compound & space group & system & theory & theoretical energy gap [eV] & experiment \\
\hline
Sc$_4$TeS$_3$Se & P-1, no. 2 & - & PBEsol & 0.00 & - \\
Bi3SbSe6 & P21/m & - & HSE12s & 1.15 & - \\
NiAs-type AlP & P63/mmc & (11-20) surface, 5.4 Å film & HSE06 & 0.00 & bulk AlP (F-43m): band gap = 2.45 eV (300 K, indirect absorption edge) \\
Ag$_2$Au$_6$Al & Immm, no. 71 & - & PBEsol & 0.00 & - \\
La$_3$Pd$_2$Au$_3$ (110) & Cmcm, no. 63 & film thickness 7.7 Å & LDA & 0.00 & - \\
CaY3 & P63/mmc & (10-10) surface, 12.6 Å film & HSE06 & 0.00 & - \\
CrFe$_2$Al & F-43m, no. 216 & - & r2SCAN & 0.00 & - \\
Sc$_2$RuZn$_2$ (110) & I4/mmm, no. 139 & film thickness 9.1 Å & HSE06 & 0.00 & - \\